Computed values

According to r²SCAN, a (331)-oriented GaIrFe<sub>2</sub> surface in F-43m has a surface energy γ of 1.97 J m⁻².
According to r²SCAN, GaY<sub>7</sub>Lu<sub>8</sub>O<sub>24</sub> in P-3m1 has a cell volume per atom of 14.3 Å^3/atom.
At the r²SCAN+U level, Mo<sub>16</sub>PtMg<sub>7</sub>O<sub>32</sub> in Fmm2 shows a ΔE<sub>f</sub> of -2.12 eV per atom.
At the r²SCAN level, MnIn<sub>8</sub>P<sub>7</sub>F<sub>48</sub> in P1 (remark: the magnetic order is undecided) shows a maximum atomic magnetic moment μ<sub>max</sub> of 2.37 μB, a saturation magnetic polarisation J<sub>s</sub> of 0.02 T and a magnetic energy difference ΔE = E<sub>other</sub> − E<sub>FM</sub> (lowest-energy other order) of 0.0 meV per magnetic atom.
According to r²SCAN, W<sub>2</sub>CuErO<sub>8</sub> in P2/c has a crystallographic density D<sub>x</sub> of 8.37 g/cc and a formation energy ΔE<sub>cp</sub> relative to the most competing phases of 8 meV atom⁻¹.
According to r²SCAN+rVV10, Sn<sub>3</sub>SrSb<sub>4</sub> in Pnma has a modulus of rigidity (G) of 22 GPa and a Young's modulus E of 55 GPa.
At the r²SCAN+rVV10 level, Bi<sub>2</sub>La<sub>2</sub>Ca in P4/mbm shows a total magnetic moment per atom of 0.00 μB per atom.
At the r²SCAN+U level, Nb<sub>8</sub>Co<sub>7</sub>CdLa<sub>8</sub>Ca<sub>8</sub>O<sub>48</sub> in P1 shows a cell volume per atom of 12.6 Å^3/atom.
According to the free ion's multiplets, SnYb in P4/mmm has an effective paramagnetic moment μ<sub>eff</sub> of the isolated f-electron ion at 300 K of 0.00 μB.
At the r²SCAN+U level, FeCoLa<sub>2</sub>Sr<sub>2</sub>O<sub>8</sub> in Pm shows a total magnetic moment per atom of 0.00 μB per atom.
According to r²SCAN, the (110) surface of La2AuSi3 in Fmmm has a surface energy γ of 1.10 J m⁻².
According to the study of doping limits (r²SCAN, against HSE06's band edges), ScTlS<sub>2</sub> in P6<sub>3</sub>/mmc has an n-type doping limit below the conduction band minimum of 0.42 eV and a lowest Fermi level attainable by p-type doping, referenced to the VBM of -0.93 eV.
At the r²SCAN+rVV10 level, Tl<sub>2</sub>GeTeO<sub>6</sub> in R3 shows a modulus of rigidity (G) of 29 GPa and a Young's modulus E of 70 GPa.
Experimentally, BN (F-43m) has a highest zone-centre phonon of 1056 cm⁻¹ (zinc blende (cubic), Raman scattering). According to a learned potential, harmonic, on a structure that the potential relaxed and DFT didn't, c-boron nitride has a minimum optical mode frequency at Γ from a machine-learning force field (MLFF, imaginary modes negative) of 1088 cm-1, a highest Γ-point phonon frequency without LO-TO splitting (machine-learning potential) of 1088 cm-1, a lowest cell-doubling zone-boundary phonon frequency (MLIP, imaginary modes shown as negative) of 495 cm-1, a most negative phonon frequency (MLIP, 0 if no imaginary modes) of 0 cm-1, a maximum phonon frequency (machine-learning potential) of 1381 cm-1 and a mean phonon frequency ⟨ω⟩ (MLIP) of 874 cm-1.
At the r²SCAN+rVV10 level, InKTe<sub>2</sub> in I4/mcm shows a bulk modulus of 22 GPa.
At the r²SCAN level, GaCuMn in P6<sub>3</sub>/mmc shows a total magnetic moment per atom of 0.00 μB per atom.